vdW-DF-C09 predicts that Ba2Rh2Zn in R-3m, rhombohedral (biaxially strained by +0.8% in the (10-10) plane) has a DOS within ~0.2 eV of EF of 0.946 states/eV per atom.
r2SCAN+rVV10 gives Rh8Ge in I4/mmm (+3% biaxial strain in the (110) plane) a DOS within ~0.2 eV of EF of 1.348 states/eV per atom.
WC predicts that orthorhombic copper germanide (+2% axial strain in the [100] direction) has a DOS within ~0.2 eV of EF of 0.270 states/eV per atom.
DFT-r2SCAN predicts that AgCu2Ru5 in Cm has a DOS within ~0.2 eV of EF of 0.899 states/eV per atom.
PBEsol+U+SOC gives YCu2As2 in P-3m1, trigonal a DOS within ~0.2 eV of EF of 0.430 states/eV per atom.
DFT-PBEsol gives Sr2AgMg in P21/m, monoclinic a DOS within ~0.2 eV of EF of 0.746 states/eV per atom.
DFT (LDA) gives ScTiPbN in P-3m1 (on the lattice of ScTiSnN) a DOS within ~0.2 eV of EF of 0.458 states/eV per atom.
DFT-r2SCAN gives CoAl3 in P63/mmc, hexagonal a DOS within ~0.2 eV of EF of 0.175 states/eV per atom.
MS0 gives CuMo7 in P4/mmm a DOS within ~0.2 eV of EF of 0.845 states/eV per atom.
DFT-PBEsol predicts that VPd2Au in R-3m has a DOS within ~0.2 eV of EF of 0.881 states/eV per atom, a Fermi-surface average of vF of 4.186 10⁵ m/s and an energy per atom referenced to the P4/mmm structure of 67.75 meV atom⁻¹.
DFT-r2SCAN predicts that Ce2N2Cl5 in Cmmm, orthorhombic has a DOS within ~0.2 eV of EF of 1.180 states/eV per atom.
SOGGA predicts that L10 CoPt in P4/mmm, tetragonal ([100]–[001] shear strain: +3.38%) has a DOS within ~0.2 eV of EF of 1.091 states/eV per atom, a Fermi-surface average of vF of 3.867 10⁵ m/s, a near-EF spin polarization of -60.47 %, a largest on-site spin moment of 1.797 Bohr magnetons, an E_strain of 7.344 meV atom⁻¹ and a shear stress of 5.434 GPa. Experimentally, CoPt (P4/mmm) has an ordered moment of 1.7 μB (for Co, on a powder).